Simulation summary

We ran WC on CoPt2Ni9 in P4/mmm, #123 and found that its density of states within about 0.4 eV of the Fermi energy is 1.488 states/eV per atom, its spin polarization near the Fermi level is -58.53 % and its highest spin magnetic moment among all atomic sites is 1.870 μ_B.

We ran PBE+D3(BJ) on KAsO3 in Fd-3m, #227 (P = 4 GPa) and found that its density of states within about 0.4 eV of the Fermi energy is 0.042 states/eV per atom.

We ran DFT (PBEsol) on HfVN2 in P4/mmm, #123 (spins antiparallel between neighbouring (001) planes) and found that its density of states within about 0.4 eV of the Fermi energy is 0.667 states/eV per atom and its energy relative to the solution obtained from ferromagnetic initial spins is -10.65 meV per V atom.

When KCoF3 in P4/mmm, #123 is calculated with AM05, the density of states within about 0.4 eV of the Fermi energy is 0.711 states/eV per atom and the highest spin magnetic moment among all atomic sites is 2.622 μ_B. Experimentally, it has an ordered moment of 3.33 μB (powder, for Co, neutron diffraction).

We ran DFT (r2SCAN) on ordered Na0.5Li0.5Mn2S4 in F-43m, #216 (remark: doubtful) and found that its density of states within about 0.4 eV of the Fermi energy is 0.436 states/eV per atom and its spin polarization near the Fermi level is 57.65 %.

We ran rSCAN on NaLaVO4 in I4mm, #107 (magnetic ordering: ferromagnetic) (remark: doubtful) and found that its density of states within about 0.4 eV of the Fermi energy is 0.358 states/eV per atom and its spin polarization near the Fermi level is 96.83 %.

We ran WC on Co2Ni3Si10 in I4/mmm and found that its density of states within about 0.4 eV of the Fermi energy is 0.186 states/eV per atom.

When Mo3IrO8 in R-3, #148 ((0001)-plane biaxial strain: -0.8%) is calculated with DFT-LDA, the density of states within about 0.4 eV of the Fermi energy is 0.600 states/eV per atom, the spin polarization near the Fermi level is 18.05 % and the highest spin magnetic moment among all atomic sites is 0.955 μ_B.

When FeCoB2 in P21/m, #11 is calculated with DFT (PBE), the density of states within about 0.4 eV of the Fermi energy is 0.700 states/eV per atom, the spin polarization near the Fermi level is -48.98 % and the highest spin magnetic moment among all atomic sites is 1.054 μ_B.

We ran PBE+D3 on ordered Mg0.5Cd0.5CuO2 in Pm, #6 (Pm chemical order, 62% hetero-pairs) (remark: doubtful) and found that its density of states within about 0.4 eV of the Fermi energy is 0.517 states/eV per atom and its spin polarization near the Fermi level is -38.14 %.

We ran DFT (PBE) on WMoAl10 in P312 (+1% biaxial strain in the (10-10) plane) and found that its density of states within about 0.4 eV of the Fermi energy is 0.198 states/eV per atom, its strain energy per atom is 2.619 meV/atom and its average in-plane stress (σxx + σyy)/2 (tensile > 0) is 2.707 GPa.

We ran DFT (PBE) on LiScZn2O4 in P4/mmm, #123 and found that its density of states within about 0.4 eV of the Fermi energy is 0.058 states/eV per atom.